First-principles data

According to SG4, the (110) surface of MoW2Ta in #99 (slab thickness = 4.5 Å) has a calculated band gap of 0.00 eV.
At the r²SCAN level, pyrochlore Zr2Lu2O7 in #227 shows a formation energy of -3.76 eV per atom.
At the OFR2 level, Sr2Pd6Ge3 in P31m shows a density of states within about 0.4 eV of the Fermi level of 0.495 states/eV per atom.
According to EAM (force field), Mo2W2Ta3 in #2 (remark: without LO-TO splitting) has a highest zone-center phonon frequency of 232 cm⁻¹.
At the HSE06 level, Hf3Mg5 in #123 (remark: doubtful: it includes the strain energy of another functional's geometry) shows a formation energy of 0.03 eV per atom.
At the DD-r2SCANH level, chalcopyrite MgSiAs2 in I-42d shows a calculated widest gap near the Fermi level of 2.074 eV and a calculated gap between filled and empty levels of 2.074 eV. As measured, it has a band gap of 1.83 eV.
At the HSE06 level, the (001) surface of Al3LaO6 in #15 (slab thickness = 5.4 Å) shows a calculated band gap of 5.04 eV.
According to PET-OMat-S (machine-learned potential), substitutional Cd on the Au site (4-fold site) in AlGaAu2Ba in #67 (substitution level 1/12) has a substitution energy of 1.01 eV.
At the GGA-PBEsol level, Sr4Ba3 in #139 shows a volume of 54.2 Å³ per atom.
At the GGA-PBEsol level, YVGe in P4/nmm (remark: doubtful) shows a lattice constant c of 7.596 Å.
According to HSE06, the (110) surface of NbY4N5 in #79 (slab thickness = 15.8 Å) has a work function of 2.40 eV.
According to LDA (VWN), Ru2CaAs2 in #139 has a calculated band gap of 0.00 eV.
According to r²SCAN, K4MnCl6 in Im-3m has a lattice constant a of 8.882 Å.
At the r²SCAN level, a neutral Pt monovacancy (next to 8 Pt and 4 V) in PdPt6V in #123 (32 atoms per supercell) shows a density of states within about 0.4 eV of the Fermi level of 0.948 states/eV per atom.
At the r²SCAN level, the (010) surface of ZrWMoN2 in Cc (10.4 Å film) shows a density of states within about 0.2 eV of the Fermi level of 0.426 states/eV per atom.
According to GGA-PBEsol, the (110) surface of CrNb2Ta2N5 in #107 (slab thickness = 8.6 Å) (remark: not the ground state) has a surface energy of 1.33 J/m².
At the HSE06 level, a neutral S monovacancy in AuHf4C2S in #187 (32 atoms per supercell) shows a density of states within about 0.4 eV of the Fermi level of 0.382 states/eV per atom.
At the HSE06 level, Cu2Au13 in #2 (remark: doubtful: it includes the strain energy of another functional's geometry) shows a formation energy of -0.02 eV per atom.
At the LDA level, substitutional P on the S site (next to 3 Cd and 1 Hg) in Zn2Hg2Cd3S7 in #160 (P doping level: 14.3%) (remark: doubtful) shows a net spin moment of the cell of 0.100 μB and a largest spin moment on one atom of 0.076 μB.
At the HSE06 level, ordered Ta1.5Nb0.5Ru in #38 shows a transverse speed of sound in a polycrystal of 2.597 km/s and an elastic Debye temperature of 341.5 K.
According to r²SCAN, a (110)-oriented film of Zn5Ir4 (approximately 11 Å thick, {100} in cubic notation, with lithium replacing the outermost zinc) has a density of states within about 0.2 eV of the Fermi level of 0.936 states/eV per atom.
According to TM, WSiC2 in #160 has a density of states within about 0.4 eV of the Fermi level of 0.364 states/eV per atom.
According to PET-OMat-S (machine-learned potential), the (11-20) surface of ordered Hf0.5Zr0.5As0.5P0.5 in #160 (slab thickness = 5.5 Å) has a surface energy of 1.57 J/m².
According to HSE06, substitutional Sn on the As site in CdNaAs in #62 (Sn doping level: 6.25%) has a calculated gap between filled and empty levels of 0.000 eV.
According to GGA-PBEsol, Pb4Sn2Mg2Te7S in P1 has a volume of 30.1 Å³ per atom.
According to r²SCAN, substitutional Mn on the Mo site (next to 8 Ta) in Mo4Ta5 in #164 (substitution level 1/16) has a lattice constant a of 4.547 Å, a lattice constant c of 8.373 Å, a mean distance from the doped site to its 8 nearest neighbours of 2.731 Å and a change in volume per atom of -0.806 %.
According to HSE06, the (100) surface of inverse trirutile WCr2O6 (slab thickness = 9.1 Å) (remark: not the ground state) has a net magnetic moment of 0.67 μB per atom.
At the PET-OMat-S (machine-learned potential) level, substitutional Pd on the Au site in AuRhNb6 in #200 (substitution level 1/4) shows a substitution energy of -0.26 eV.
According to r2SCAN+rVV10, Cr substituting for Fe in FeZrBr6 in C2/m (1 in 4) has a net spin moment of the cell of 0.004 μB and a largest spin moment on one atom of 3.580 μB.
At the r2SCAN+rVV10 level, the (001) surface of thallium(I) metaphosphate (TlPO3) in #14 (slab thickness = 18.1 Å) shows a calculated band gap of 4.30 eV.
According to MACE-MPA-0 (machine-learned potential), Fe4AsP3Se4 in #1 has a formation energy of -0.37 eV per atom.
At the HISS level, the (10-10) surface of Hf6NO in #148 (slab thickness = 8.0 Å) shows a density of states within about 0.2 eV of the Fermi level of 0.421 states/eV per atom.